{"formula": "bixbyite indium sesquioxide", "case": "treated as non-magnetic", "expt.": "In2O3 (Ia-3): volume = 12.94 Å³/atom (diffraction)", "xc": "r²SCAN+rVV10", "mean atomic volume [A^3/atom]": 13}
{"formula": "Cs₆BaCl₈", "sg": "Fm3̄m, cubic", "xc": "DFT (r2SCAN)", "mean atomic volume [A^3/atom]": 46}
{"formula": "Sc₂In₂N₃", "sg": "P4̄m2, tetragonal", "xc": "DFT (r2SCAN)", "volumetric mass density [g/cm^3]": 5.87, "energy relative to competing phases [meV per atom]": 74, "cohesive energy per atom [eV atom⁻¹]": 5.09, "electronic DOS g(E_F) [per eV per atom]": 0.09}
{"formula": "LaMgInTe₄", "sg": "I4̄, tetragonal", "xc": "r²SCAN+rVV10", "net magnetic moment μ [μB per atom]": 0.0}
{"formula": "Nb₂MnBe₂Al", "sg": "Cmcm, orthorhombic", "xc": "DFT (PBEsol)", "ΔH_f [eV atom⁻¹]": -0.2}
{"formula": "CaZnS₂", "sg": "P3m1, trigonal", "xc": "DFT (r2SCAN)", "elastic shear modulus [GPa]": 26, "E [GPa]": 69}
{"formula": "MnSe", "sg": "P63mc", "xc": "a test of r²SCAN's magnetic order (no splitting calculated)", "remark": "not an altermagnet", "mean altermagnetic spin-splitting energy calculated with the HSE06 hybrid functional [eV]": 0.000}
{"formula": "Mn₅Ge₃C(112̄2)", "sg": "P6₃/mcm, hexagonal", "xc": "DFT (r2SCAN)", "E_surf [J/m²]": 1.1}
{"formula": "Cs₂RbFeBr₅F", "sg": "Cm, monoclinic", "xc": "r²SCAN+U", "elastic shear modulus [GPa]": 7, "E [GPa]": 18}
{"formula": "Au2Ga3Al", "sg": "Pn-3m", "xc": "DFT (r2SCAN)", "ΔH_f [eV atom⁻¹]": -0.3}
{"formula": "Ag₂Ir₂O₅", "sg": "R3̄m, rhombohedral", "xc": "DFT (r2SCAN)", "mean atomic volume [A^3/atom]": 13}
{"formula": "nickel(III) oxyhydroxide (NiO(OH))", "sg": "Cm, monoclinic", "xc": "r²SCAN+U", "maximum local magnetic moment [Bohr magnetons]": 1.01, "J_s [T]": 0.35, "E(lowest non-FM order) − E(FM) [meV per magnetic atom]": 3}
{"formula": "Ac2MoO5", "sg": "Pnma", "xc": "DFT (r2SCAN)", "ΔH_f [eV atom⁻¹]": -3.1}
{"formula": "Zr₂S₅", "sg": "R3̄m, rhombohedral", "xc": "r²SCAN+rVV10", "maximum local magnetic moment [Bohr magnetons]": 0.14, "J_s [T]": 0.00, "unsigned degree of spin polarisation at E_F [%]": 0.00, "E(lowest non-FM order) − E(FM) [meV per magnetic atom]": -4}
{"formula": "CuP₃", "sg": "P4̄m2, tetragonal", "case": "treated as non-magnetic", "xc": "r²SCAN+rVV10", "mean atomic volume [A^3/atom]": 17}
{"formula": "Lu₄FeSbO₁₀", "sg": "Pm, monoclinic", "xc": "r²SCAN+U", "incompressibility [GPa]": 168}